Computed values

1. pyrochlore Y2Mn2O7: PBEsol magnetic moment 0.5 μ_B/atom; vs observed: saturation moment per atom = 0.4818 μB (powder, 5 K, magnetization versus field)
2. FeNiO2 (space group C2/m): PBEsol lattice constant a 5.349 Å, unit-cell edge length b 2.841 Å, lattice parameter c 4.990 Å, volumetric mass density 6.704 g/cm^3, mean nearest-neighbour distance 2.060 Å, angle β between the conventional lattice vectors a and c 106.8 °
3. CrMo2N3 (space group P-3m1): r2SCAN density of states within about 0.4 eV of the Fermi energy 0.604 states/eV per atom
4. Pb5S2Se3 (space group R-3m), +1.5% uniaxial strain along [11-20], other dimensions held: LDA calculated band gap 0.0 eV
5. TiC3O8 (space group C2/m): HSE06 (remark: doubtful: the step to a band edge, which was taken from another method's bands, may not hold here) calculated band gap 0.7 eV
6. MnRh2O4 (space group Fd-3m), +1.2% biaxial strain in the (001) plane: PBEsol maximum spin magnetic moment on a single atom 4.179 μ_B, E_strain 1.908 meV atom⁻¹, mean biaxial stress (tension positive) 2.472 GPa
7. Sn4S5Se3, sheet, +4.8% biaxial strain in its plane: PBEsol (remark: doubtful) electron affinity 5.4 eV
8. Sr2NbRuO6 (space group I4/m): vdW-DF E_f -2.7 eV/atom
9. AlBN2 (space group P-6m2): r2SCAN calculated smallest valence-to-conduction band gap at the same k-point 3.530 eV
10. ordered GeHf0.5Ti0.5O3 (space group Pmm2): RPBE conduction-band effective mass 0.46 mₑ
11. LaNi2SnGe (space group I4mm): r2SCAN (remark: doubtful: it includes the strain energy of another functional's geometry) E_f -0.6 eV/atom
12. NaTiSSe (space group Pmm2), +3% biaxial strain in the (001) plane: HSE06 maximum spin magnetic moment on a single atom 0.963 μ_B
13. Li3OCl (space group Pm-3m), +1.5% biaxial strain in the (111) plane: PBE E_strain 2.136 meV atom⁻¹, mean biaxial stress (tension positive) 1.819 GPa
14. InFe3O6 (space group R3): PBEsol E_f -1.4 eV/atom
15. Mg6ZnS7 (space group R-3m), +0.75% uniaxial strain along [0001]: PBE calculated band gap 1.8 eV
16. ThCr2Si2-type LaCo2P2 (space group I4/mmm): PBE average volume per atom 16 A^3/atom